Calculated properties

TiTaMnRh (P4mm, No. 99) was studied in r2SCAN, where its 400–700 nm absorption cross section per volume of a sphere in water in the small-particle limit equals 8.9 μm²/μm³ and its 700–1350 nm absorption cross section per volume of a sphere in water in the small-particle limit equals 4.7 μm²/μm³.
In the lab, Tl2Ni(CN)4 (P21/c) shows a volume of 18.55 Å³/atom (293 K, diffraction). Within r2SCAN, Tl2Ni(CN)4 (P2_1/c, No. 14) is found to have a mean atomic volume of 18.2 Å^3/atom.
Ag2Mg(CO3)2 (C2/m, No. 12) was studied in r2SCAN, where its mean atomic volume equals 11.1 Å^3/atom.
Within r²SCAN+U, Ba2Mn2TiSi2O9(PO4) (P-1, No. 2) is found to have a dNN(P–O) of 1.53 Å, a dNN(Si–O) of 1.61 Å, a dNN(Ti–O) of 1.75 Å, a dNN(Mn–O) of 1.98 Å and a dNN(Ba–O) of 2.58 Å.